Simulation summary

Calculations on rubidium tetrachlorocuprate (No. 64) with HSE06 yield a calculated bandgap of 2.8 eV.
Calculations on the strontium cadmium antimonide SrCd₂Sb₂ (No. 164) (at the r2SCAN+rVV10 geometry) with DD-RSH-CAM (remark: without spin–orbit coupling, which may invert its bands) yield a calculated bandgap of 0.7 eV.
When Li2O (Fm-3m) is measured, the optical gap is 6.6 eV (optical absorption). With r2SCANh, we obtain for Li2O (Fm-3m) a calculated bandgap of 6.6 eV.
Calculations on cubic CaZrO3 (Pm-3m) with HSE06 yield a calculated bandgap of 4.9 eV.
In the lab, Bi7O5F11 (C2) shows a band gap of 4.05 eV (UV-vis diffuse reflectance). Calculations on Bi7O5F11 (C2) with HSE06+D3 yield a calculated bandgap of 5.4 eV.
Calculations on olivine cobalt orthosilicate with HSEsol yield a calculated bandgap of 3.8 eV.
In experiments on RbSb (P212121), the band gap is 0.88 eV. With HSE06, we obtain for the rubidium antimonide RbSb (No. 19) a calculated bandgap of 1.1 eV.
Measurements on ZnCr2Se4 (Fd-3m) find a band gap of 1.3 eV (295 K, optical). Calculations on spinel ZnCr₂Se₄ (at the r2SCAN geometry) with HISS yield a calculated bandgap of 1.6 eV.
Experimentally, Ba2BiInS5 (Cmc21) has a band gap of 1.55 eV (UV-vis-NIR optical absorption). Calculations on the barium bismuth indium sulfide Ba₂BiInS₅ (No. 36) with r2SCANh yield a calculated bandgap of 2.4 eV.
Calculations on Cs₂Ba₃(P₂O₇)₂ (No. 19) (at the r2SCAN geometry) with DD-r2SCANH with r2SCAN's spin-orbit coupling yield a calculated bandgap of 8.8 eV.
Experiment gives WSe2 (P63/mmc) a band gap of 1.2 eV (2H). Calculations on 2H-tungsten diselenide (at the r2SCAN+rVV10 geometry) with G₀W₀@r2SCAN yield a calculated bandgap of 1.5 eV.
Experiment gives CsI (Pm-3m) a band gap of 6.2 eV. With DD-r2SCANH with spin-orbit coupling, we obtain for B2 cesium iodide (at the r2SCAN+rVV10 geometry) a calculated bandgap of 6.1 eV.
Experiment gives BiSBr (Pnma) a band gap of 1.95 eV (experimental value quoted from Springer Materials). Calculations on demicheleite-(Br) (bismuth sulfobromide) (at the r2SCAN+rVV10 geometry) with QSGW with the vertex yield a calculated bandgap of 3.0 eV.
With revPBE, we obtain for Ni3(BO3)2 (Pnnm) a calculated bandgap of 1.1 eV.
With HSE06, we obtain for LiBH4 (Pnma) a calculated bandgap of 8.3 eV.
Measurements on CuSCN (phase not stated) find a band gap of 3.6 eV. With PBE0, we obtain for copper(I) thiocyanate (No. 61) (at the r2SCAN geometry) a calculated bandgap of 4.4 eV.